## NiPd [P4/mmm], superlattice, 3/3 stacking
DFT (PBE) results
magnetic moment: 0.46 Bohr magnetons per atom

## Co3Ag [P6_3/mmc]
DFT (r2SCAN) results
magnetic moment: 1.46 Bohr magnetons per atom

## VSSe, atomically thin sheet, bilayer, 180° twist, Se on top of V
PBE+D3(BJ) results
magnetic moment: 0.17 Bohr magnetons per atom

## FeMo [P4/nmm], superlattice, 2/2 stacking
DFT (PBE) results
remark: not the ground state
magnetic moment: 1.05 Bohr magnetons per atom

## Co2Ni2CuPd [P3m1], superlattice, 2/2 stacking
DFT (PBE) results
magnetic moment: 0.83 Bohr magnetons per atom

## CoNiCu2 [P4mm]
RPBE results
magnetic moment: 0.55 Bohr magnetons per atom

## CdNiS2 [P3m1]
DFT (PBE) results
magnetic moment: 0.33 Bohr magnetons per atom

## stannite Cu2MnSnS4
RPBE results
magnetic moment: 0.61 Bohr magnetons per atom
lab value: saturation moment per atom 0.5875 μB (in a saturating field, 1.4 K, vibrating-sample magnetometry)

## SrCo2As2 [I4/mmm]
PW91 results
magnetic moment: 0.20 Bohr magnetons per atom

## Fe2Co2N [P4/mmm]
DFT (PBE) results
magnetic moment: 1.57 Bohr magnetons per atom

## CoBr2, atomically thin sheet, bilayer, 0° twist, Br atop Br
rev-vdW-DF2 results
magnetic moment: 1.00 Bohr magnetons per atom

## CoCl2, atomically thin sheet, bilayer, 0° twist, Cl atop Cl
DFT (LDA) results
magnetic moment: 1.00 Bohr magnetons per atom

## MgVAsP [P-3m1], superlattice, 4/4 stacking
DFT (r2SCAN) results
magnetic moment: 0.22 Bohr magnetons per atom

## Ca2ScReO6 [Fm-3m]
DFT (r2SCAN) results
remark: doubtful
magnetic moment: 0.20 Bohr magnetons per atom

## Co6NiPd [Pmn2_1], superlattice, 2/2 stacking
DFT (PBEsol) results
magnetic moment: 1.38 Bohr magnetons per atom

## Co4NiPtCu2 [P2/m], superlattice, 2/2 stacking
DFT (PBE) results
magnetic moment: 0.94 Bohr magnetons per atom

## RuCoNi [P3m1]
DFT (PBE) results
magnetic moment: 0.69 Bohr magnetons per atom

## MnNiSeTe [P3m1]
DFT (LDA) results
magnetic moment: 0.81 Bohr magnetons per atom

## CoIrNi2Cu4 [Pm], superlattice, 1/1 stacking
DFT (r2SCAN) results
magnetic moment: 0.46 Bohr magnetons per atom

## RuIrCo [P3m1]
DFT (r2SCAN) results
remark: doubtful
magnetic moment: 0.67 Bohr magnetons per atom

## TiCrNi2Sb2 [R3m]
DFT (r2SCAN) results
magnetic moment: 0.67 Bohr magnetons per atom

## Fe2Co2NiPt [P4mm], superlattice, 1/1 stacking
DFT (PBEsol) results
magnetic moment: 1.57 Bohr magnetons per atom

## ZnCCo3 [Pm-3m]
DFT (PBEsol) results
magnetic moment: 0.20 Bohr magnetons per atom

## CoCuAl2 [P4/mmm]
DFT (r2SCAN) results
magnetic moment: 0.14 Bohr magnetons per atom